First-principles data

LC-ωPBE gives SnGe3Se3Te (Pm) (-0.8% biaxial strain in the (001) plane) a calculated band gap of 4.19 eV.
HSEsol gives 3R-TaSe2 (R3m) a calculated band gap of 0.00 eV. As measured, it has a band gap of 0 eV (a metal, no gap).